At the r2SCAN level, rhombohedral RbLuZr2O6 (rubidium lutetium zirconium oxide) [R-3] shows a magnetic moment per atom of 0.00 μB per atom.
According to r2SCAN+D4, a (001) slab of triclinic TiTaSb3S4 [P1] has a surface energy σ of 0.14 J/m².
According to r2SCAN, cubic Ti-Pt compound Ti3Pt [Pm-3n] (remark: the magnetic order is undecided) has a magnetic moment per atom of 0.12 μB per atom.
According to r2SCAN, trigonal Sc-Zr-Mn-Al compound ScZr3Mn2Al6 [P3m1] has a shear modulus of 89 GPa and a Young's modulus of elasticity of 208 GPa.
At the r2SCAN level, trigonal BaCa2H5F [P321] shows a magnetic moment per atom of 0.00 μB per atom.
At the HSE06+D3 level, monoclinic InTe (indium telluride) [C2/m] shows a V/N of 33.0 Å³ per atom. In the lab, InTe (Fm-3m) shows a volume of 29.22 Å³/atom (diffraction).
At the r2SCAN level, Li13Ag3Co16C64O64 [R3m] shows a formation energy of -0.78 eV atom⁻¹.
At the r2SCAN0 level, monoclinic Sr3Y8GeF32 [Pm] shows a V/N of 13.2 Å³ per atom.
At the DD-r2SCANH with spin-orbit coupling level, rhombohedral Mo2Sb2O11 [R32] shows an offset of the lowest direct gap above the band gap computed with DD-r²SCANH of 0.05 eV.
According to PBEsol, monoclinic KHf2S4 (potassium hafnium sulfide) [P21/m] has a shear modulus of 23 GPa and a Young's modulus of elasticity of 58 GPa.
According to r2SCAN+rVV10, K2SbOF5 [P4nc] has a K0 of 19 GPa.
At the r2SCAN level, ZnBeO2 [P41212] shows a V/N of 9.3 Å³ per atom.